Simulation summary

r2SCAN gives N₆Sc₅Zr in No. 12 an E_form of -2.2 eV per atom.
r2SCAN gives Mg2SiO4 in Fd-3m (temperature: 300, grain: 50) a largest eigenvalue of κ_lat (r2SCAN, phonon BTE, T = 300 K) of 33.36 W/m-K, an isotopically pure average lattice thermal conductivity at room temperature (r2SCAN, BTE) of 34.47 W/m-K, a proportion of heat-carrying phonon scattering due to four-phonon interactions in an r2SCAN BTE calculation at room temperature of 3.4 %, a Λ50 at room temperature (phonon BTE, r2SCAN) of 61.0 nm, a lattice thermal conductivity along the a axis at room temperature from the Boltzmann transport equation with r2SCAN of 33.36 W/m-K and a b-axis κl at room temperature obtained by solving the BTE with the r²SCAN functional of 33.36 W/m-K. Experiment gives Mg2SiO4 (forsterite, Pnma) a thermal conductivity of 3 W/(m K) (ceramic, 298 K).
r2SCAN+rVV10 predicts that Ca2GdO3 in P-3m1 has a net magnetization of 0.0 μ_B/atom.
r2SCAN gives O₁₀Ru₃Sr₂ in No. 5 a largest atomic magnetic moment of 1.45 Bohr magnetons, a spontaneous magnetization of 0.00 T and a min(E_non-FM) − EFM of -107 meV per magnetic atom.
r2SCAN predicts that KCuZrS3 in Cmcm has a theoretical direct band gap of 0.85 eV. Experiment gives KCuZrS3 (Cmcm) an optical gap of 1.4 eV (at an unstated temperature, by diffuse reflectance, on a powder).
r2SCAN gives the (100) surface of Zn5In2S8 in I-4m2 an ionisation energy of 6.2 eV.
HSE06 predicts that CoGaLa₂O₆ in No. 12 has a theoretical bandgap of 3.7 eV.
r2SCAN+U gives double perovskite strontium copper tellurate a shear modulus of elasticity of 55 GPa and a Young modulus of 146 GPa.
spin-polarised G0W0 from r2SCAN (with r2SCAN+U's spin-orbit coupling added) predicts that LiCrGe2O6 in C2/c (start: r²SCAN) has a G0W0 quasiparticle band gap including spin-orbit coupling (r2SCAN starting point) of 4.34 eV, a CBM spin splitting (G0W0+SOC, r²SCAN starting point) of 0.20 eV and an E(lowest empty d) − E_CBM (G₀W₀/r²SCAN + SOC) of 0.00 eV.
r2SCAN predicts that Ca4Al2Si2O11 in C2 has a largest eigenvalue of κ_lat (r2SCAN, phonon BTE, T = 300 K) of 3.83 W/m-K.
r2SCAN predicts that the (011̄5) Co₃Fe₃Si₂ surface in No. 160 has a γ_surf of 2.6 J/m².
r2SCAN gives La₂Sb₂Y in No. 127 an E_form of -1.2 eV per atom.
PBEsol gives Y2Te in I4/mmm a ρ_calc of 6.43 g/cc, a decomposition energy (negative if stable) of 48 meV/atom and an electronic DOS g(EF) of 0.81 per eV per atom.
r2SCAN gives the (101̄4) Ga₂O₇Sb₂Sr surface in No. 155 a γ_surf of 0.8 J/m².
HSE06 gives AgCuGeTe₄Zn in No. 82 a theoretical bandgap of 0.4 eV.
r2SCAN gives AuCaIn in No. 62 a net magnetization of 0.0 μ_B/atom.
HSE06 predicts that In₂Te₈Zn₅ in No. 119 has a net magnetization of 0.0 μ_B/atom.
r2SCAN+rVV10, with independent particles predicts that In₃Se₂Te₂ in No. 12 has a film k at 193 nm of 1.93, a refractive index n of the film at 193 nm of 1.25 and a thickness needed to block 193 nm light to OD 3 of 57 nm.
r2SCAN, from the Fermi surface predicts that Be₂Mo₂Ta in No. 127 has a ⟨ωp⟩ of 4.10 eV.
HSE06 gives ZnInGaO4 in R3m a theoretical direct band gap of 3.01 eV and a theoretical band gap with SOC of 3.00 eV. When ZnInGaO4 (R-3m) is measured, the band gap is 3.5 eV (single crystal).
Eliashberg theory (on r2SCAN's linear response, with PBEsol's spin-orbit correction) predicts that Hf4BN3 in Pm-3m has a Sommerfeld constant from r2SCAN with any spin-orbit coupling correction included of 7.90 mJ/(mol K²), a superconducting transition temperature from anisotropic Eliashberg theory in r2SCAN, including any correction for spin-orbit coupling of 4.5 K, an electron-phonon coupling constant λ of 0.60, a r2SCAN superconducting transition temperature from isotropic Eliashberg theory including any spin-orbit correction of 3.9 K, a r2SCAN pairing gap variation over the Fermi surface, with spin-orbit correction if any of 61 % and a clean-limit London penetration depth (r2SCAN, with any spin-orbit correction) of 44 nm.
r2SCAN predicts that half-Heusler GePtTi (temperature: 900, carriers: holes, doping: 19) has an AMSET input longitudinal modulus of 257 GPa.
r2SCAN gives BaIrGa3 in Imma an E_form of -0.6 eV per atom.
r2SCAN+rVV10 predicts that manganese bismuth selenide (Bi₂MnSe₄) in No. 12 has an E_form of -0.6 eV per atom.
r2SCAN predicts that Ag₂GeHgSe₄ in No. 121 (carriers: holes, per-atom: 0.05) has a r2SCAN-calculated critical temperature for superconductivity at a hole doping level of 0.05 per atom of 0.2 K, a superconducting Tc from an anisotropic r2SCAN calculation at a hole concentration of 0.05 per atom of 0.2 K, an e-ph coupling parameter for 0.05 doped holes per atom using the r²SCAN functional of 0.388 and a r2SCAN logarithmically averaged phonon energy ħω_log at a doping of 0.05 holes per atom of 6.0 meV.
r2SCAN predicts that the (041) CrB-type tantalum monoboride surface has a WF of 4.7 eV. Experimentally, TaB (Cmcm) has a work function of 2.9 eV.
r2SCAN+rVV10 gives As₂Ba₂Zn in No. 72 a shear modulus of elasticity of 22 GPa and a Young modulus of 57 GPa.
linear response in r2SCAN predicts that Rh₃Ti₂ in No. 139 has an electron-phonon coupling constant λ of 0.58.
r2SCAN predicts that the (121) In₂S₄Te surface in No. 87 has a γ_surf of 0.3 J/m².
r2SCAN predicts that the (110) Cr₂MgSe₄ surface in No. 227 has a γ_surf of 0.8 J/m².
r2SCAN+D4 predicts that iodine trioxide (IO₃) in No. 2 has a mean atomic volume of 14 Å^3/atom.
r2SCAN predicts that the (221) NV₈ surface in No. 136 has a γ_surf of 2.8 J/m².